DFT (PBEsol) run on cubic Fe₃Si (Pm-3n), at the lattice parameters of V₃Si finished: net moment = 1.77 μB/atom; vs experiment: unstrained Fe3Si (Fm-3m): saturation moment per atom = 1.2 μB (saturation magnetization)
DFT (r2SCAN) run on tetragonal FePt₂Ni₉ (P4/mmm) finished: net moment = 0.88 μB/atom
DFT-LDA run on FeNiB (Fmmm) finished: net moment = 0.68 μB/atom
DFT (PBEsol) run on hexagonal MnB₂ (P6/mmm) (remark: not the ground state) finished: net moment = 0.57 μB/atom; vs experiment: saturation moment per atom = 0.0833 μB (AlB2 type, bulk magnetic measurements)